Q: What does DFT-r2SCAN give for a (110)-oriented orthorhombic MgY<sub>3</sub>Pd<sub>2</sub>CuAl<sub>2</sub> surface [#38] (film thickness 7.5 Å)?
A: The computed electronic band gap is 0.00 eV.

Q: What does DFT-HSE06 give for PtCu4 [I4/m]?
A: The computed electronic band gap is 0.00 eV.

Q: What does DFT-HSE06 give for the (100) surface of La2Cu2O5 [Pbam] (10.8 Å film)?
A: The computed electronic band gap is 0.00 eV.

Task: estimate the DFT-HSE06 result for a (11-20)-oriented trigonal HgAs<sub>2</sub> surface [#164] (film thickness 9.2 Å).
Answer: computed electronic band gap 0.98 eV

Task: estimate the HISS+SOC result for PtPdTe3S [P3m1].
Answer: computed electronic band gap 0.00 eV

Q: What does SCAN+rVV10 give for the (10-10) surface of MnSe [P63mc] (10.8 Å film) (remark: not the ground state)?
A: The computed electronic band gap is 0.83 eV.
Measurements on MnSe (P63mc) find a band gap of 3.5 eV (nanostructure, optical gap).

Task: estimate the DFT-HSE06 result for cubic ordered Ta<sub>0.75</sub>Nb<sub>0.25</sub>Mo [#229].
Answer: computed electronic band gap 0.00 eV

Q: What does DFT-HSE06 give for the (110) surface of LaUAs2 [P4/mmm] (8.8 Å film)?
A: The computed electronic band gap is 0.00 eV.

Q: What does DFT-HSE06 give for a (100)-oriented tetragonal NbMoN surface [#129] (film thickness 9.2 Å)?
A: The computed electronic band gap is 0.00 eV.

Task: estimate the HSE12s result for LiB6C [Amm2].
Answer: computed electronic band gap 2.06 eV

Task: estimate the r2SCAN+D3(BJ) result for monoclinic WMoSSe<sub>3</sub> [#10].
Answer: computed electronic band gap 0.92 eV

Q: What does DFT-HSE06 give for a (010)-oriented orthorhombic MgCN<sub>2</sub> surface [#62] (film thickness 6.5 Å)?
A: The computed electronic band gap is 5.05 eV.

Q: What does DFT-r2SCAN give for tetragonal TiPd<sub>2</sub>SiGe [#107]?
A: The computed electronic band gap is 0.00 eV.

Q: What does mBJ give for monoclinic Sn<sub>2</sub>BiSbSe<sub>5</sub> [#8]?
A: The computed electronic band gap is 0.00 eV.

Task: estimate the DFT-r2SCAN result for a (100)-oriented tetragonal ScNbSi surface [#139] (film thickness 5.7 Å).
Answer: computed electronic band gap 0.00 eV

Task: estimate the EV93 result for a (110)-oriented cubic RhGaSb surface [#216] (film thickness 4.3 Å).
Answer: computed electronic band gap 0.00 eV

Task: estimate the DFT-HSE06 result for tetragonal Sc<sub>2</sub>Te [#139].
Answer: computed electronic band gap 0.00 eV

Q: What does HSE12s give for a (10-10) film of LaRhGa (about 12 Å thick (on the ordered crystal's own axes), with Zr for the outermost La)?
A: The computed electronic band gap is 0.00 eV.

Q: What does DFT-HSE06 give for orthorhombic La<sub>2</sub>Au<sub>4</sub>Zn<sub>2</sub>AlGa [#21]?
A: The computed electronic band gap is 0.00 eV.

Task: estimate the r2SCAN+SOC result for a (10-10)-oriented trigonal Cs<sub>2</sub>PbF<sub>6</sub> surface [#164] (film thickness 11.1 Å).
Answer: computed electronic band gap 4.59 eV

Task: estimate the DFT (LDA) result for Zn2SSe [Pmn21].
Answer: computed electronic band gap 1.57 eV

Task: estimate the DFT-HSE06 result for a (010)-oriented monoclinic Na<sub>2</sub>TiNi<sub>2</sub>S<sub>4</sub> surface [#12] (film thickness 3.5 Å).
Answer: computed electronic band gap 1.54 eV

Q: What does DFT-HSE06 give for tetragonal Ni<sub>5</sub>SnSe<sub>2</sub> [#139]?
A: The computed electronic band gap is 0.00 eV.

Q: What does HSE06+D3 give for a 2D form of monoclinic SnPtS<sub>2</sub>Se<sub>2</sub> [#8] (number of layers: 2)?
A: The computed electronic band gap is 1.30 eV.

Task: estimate the WC result for a (110)-oriented tetragonal Y<sub>5</sub>Ag surface [#123] (film thickness 10.0 Å).
Answer: computed electronic band gap 0.00 eV

Task: estimate the DFT-HSE06 result for Li3Hg2In3Se3S5 [P1].
Answer: computed electronic band gap 2.11 eV

Q: What does HISS give for a (110)-oriented cubic EuHg surface [#221] (film thickness 5.4 Å)?
A: The computed electronic band gap is 0.00 eV.

Q: What does WC give for a (010) film of HfIn2 (about 14 Å thick)?
A: The computed electronic band gap is 0.00 eV.

Task: estimate the WC result for a (110)-oriented monoclinic Sc<sub>3</sub>Se<sub>2</sub>S<sub>2</sub> surface [#12] (film thickness 3.5 Å) (remark: doubtful: a missing or small moment may come from starting with too little spin, or none).
Answer: computed electronic band gap 0.00 eV

Q: What does r2SCAN+D3(BJ) give for monoclinic HfZrS<sub>2</sub>Se<sub>2</sub> [#8]?
A: The computed electronic band gap is 0.97 eV.

Task: estimate the DFT-HSE06 result for the (111) surface of Rb2PoBr6 [Fm-3m] (12.5 Å film).
Answer: computed electronic band gap 3.45 eV

Q: What does DFT-HSE06 give for rhombohedral BaSrTlInI<sub>6</sub> [#146]?
A: The computed electronic band gap is 3.79 eV.